Simulation summary

* TaScO3F2 [P21/c], no spin: r2SCAN volume 13.1 A^3/atom
* NdVO4 [I41/amd]: r2SCAN volume 14.5 A^3/atom [lab value: volume = 14.39 Å³/atom (diffraction)]
* rocksalt calcium telluride: r2SCAN+rVV10 volume 32.0 A^3/atom [lab value: volume = 31.93 Å³/atom (diffraction)]
* BiSnBa3Cs [R3m]: r2SCAN volume 52.6 A^3/atom
* Sn4KRb [Imm2]: r2SCAN volume 34.0 A^3/atom
* Lu3B2N4 [Immm]: r2SCAN volume 11.1 A^3/atom
* HfGe2Te4Se [Cmcm]: r2SCAN+rVV10 volume 29.2 A^3/atom
* RbTlO4C [P-6]: r2SCAN volume 15.2 A^3/atom
* Al2Pt2Ba [I4/mmm]: PBEsol volume 20.7 A^3/atom
* thortveitite (scandium disilicate): r2SCAN+rVV10 volume 11.4 A^3/atom [lab value: volume = 11.47 Å³/atom (diffraction)]
* ZrB12 [Fm-3m]: r2SCAN volume 7.8 A^3/atom [lab value: volume = 7.82 Å³/atom (293 K, diffraction)]
* TcMoZr2 [Fm-3m]: r2SCAN volume 18.0 A^3/atom